Calculated properties

Li<sub>2</sub>TaNbO<sub>6</sub> in R3, cobalt replacing lithium (Co<sub>Li</sub>) (site 1 of 2), substituted fraction x = 1/8
functional: GGA-PBEsol
ΔE<sub>sub</sub>: 3.94 eV

Y<sub>2</sub>Sc<sub>4</sub>InGaN<sub>8</sub> in Fmm2
functional: DFT-LDA
remark: doubtful: it includes the strain energy of another functional's geometry
formation energy: -1.71 eV per atom

Cd<sub>5</sub>S<sub>4</sub>Se in Imm2, (100)-oriented surface, t<sub>film</sub> = 6.2 Å
functional: r²SCAN
⟨d<sub>NN</sub>⟩: 2.503 angstrom
film thickness measured between the outermost atomic centers: 4.682 angstrom
shortest interatomic distance: 2.466 angstrom

CdHgS<sub>2</sub> in P3m1, (11-20)-oriented surface, t<sub>film</sub> = 4.2 Å
functional: GGA-PBEsol
ionization potential (IP): 5.89 eV

Sc<sub>2</sub>InAl<sub>2</sub>N<sub>5</sub> in R-3m, cadmium replacing aluminum (Cd<sub>Al</sub>), substituted fraction x = 1/8
functional: GGA-PBE
unit cell dimension a: 3.133 angstrom
c: 38.32 angstrom
average of the 6 shortest interatomic distances from the doping site: 2.283 angstrom
ΔV<sub>atom</sub>/V<sub>atom</sub>: 2.455 %

Ga<sub>2</sub>AlPAs<sub>2</sub> in Cm, (010)-oriented surface, t<sub>film</sub> = 4.0 Å
functional: HSE06@PBE
ionization potential (IP): 5.94 eV

rhombohedral GeSe in R3m
functional: rSCAN
computed E<sub>g</sub>: 0.52 eV
experiment: GeSe (orthorhombic, Pnma): band gap 1.1 eV (indirect)

TiSnS<sub>4</sub> in Imma, (110)-oriented surface, t<sub>film</sub> = 10.2 Å
functional: DFT-LDA
ionization potential (IP): 6.36 eV

WHfTiVO8 in P2
functional: GGA-PBEsol
atomic volume: 12.2 A^3/atom

SiGe5N8 in I-4
functional: PET-OMat-S (machine-learned potential)
formation energy: -0.21 eV per atom

GeO<sub>2</sub> in I4<sub>1</sub>/amd, (001)-oriented surface, t<sub>film</sub> = 11.4 Å
functional: LAK
electron affinity χ: 6.37 eV

WHfO<sub>4</sub> in Pmn2<sub>1</sub>, (100)-oriented surface, t<sub>film</sub> = 9.1 Å
functional: r²SCAN
remark: doubtful: the gap is so narrow that the bands may be crossed or inverted
computed smallest direct gap: 0.165 eV

Mn<sub>3</sub>ZnF<sub>8</sub> in P2/m
functional: HSEsol
net spin moment: 1.25 Bohr magnetons per atom

rocksalt CsH in Fm-3m
functional: GGA-PBEsol
atomic volume: 30.7 A^3/atom
experiment: volume 32.40 Å³/atom (diffraction)

TaNb<sub>3</sub>Mo<sub>2</sub> in P-3m1, (11-20)-oriented surface, t<sub>film</sub> = 9.1 Å
functional: DFT-LDA
remark: doubtful: it includes the strain energy of another functional's geometry
surface formation energy: 2.77 J/m^2

GeSiO<sub>4</sub> in P2<sub>1</sub>/c, (001)-oriented surface, t<sub>film</sub> = 9.4 Å
functional: SevenNet-0+D3(BJ) (machine-learned potential)
surface formation energy: 1.86 J/m^2

NbNiAl2 in I-4m2, (100) surface, 3.8 Å film
functional: GGA-PBEsol
remark: doubtful
N(E) within ~0.2 eV of E<sub>F</sub>: 0.623 states/eV per atom

HfZr<sub>2</sub>CN<sub>2</sub> in Imm2, (010)-oriented surface, t<sub>film</sub> = 6.9 Å
functional: GGA-PBEsol
vacuum work function: 2.65 eV

CaCl2, (001) film, about 10 Å thick, with Ba for the outermost Ca
functional: DFT-LDA
computed E<sub>g</sub>: 4.07 eV

Na3BiO4 in Cmmm, N substituting for O (6-fold site), under -0.8% of biaxial strain in the (001) plane (on the ordered crystal's own axes), 12.5% N
functional: GGA-PBE
total spin magnetic moment of the cell: 1 μ_B
largest local magnetic moment (spin contribution): 0.530 μ_B

GdYGe<sub>2</sub> in Amm2
functional: r²SCAN
computed E<sub>g</sub>: 0.00 eV

ZrTaN2 in P-6m2, neutral Ta-on-Zr antisite, 36-atom cell, from the pure elements
functional: SCAN
remark: doubtful: it includes the strain energy of another functional's geometry
E<sub>form</sub>: 1.53 eV

GaAl in Aem2, cadmium replacing gallium (Cd<sub>Ga</sub>), substituted fraction x = 1/16
functional: GGA-PBE
unit cell dimension a: 4.587 angstrom
lattice parameter b: 4.487 angstrom
c: 7.878 angstrom
average of the 7 shortest interatomic distances from the doping site: 2.822 angstrom
ΔV<sub>atom</sub>/V<sub>atom</sub>: 0.997 %

Mg<sub>2</sub>H<sub>4</sub>MoWO<sub>10</sub> in P1
functional: r²SCAN
remark: doubtful
electron effective mass: 5.44 m_0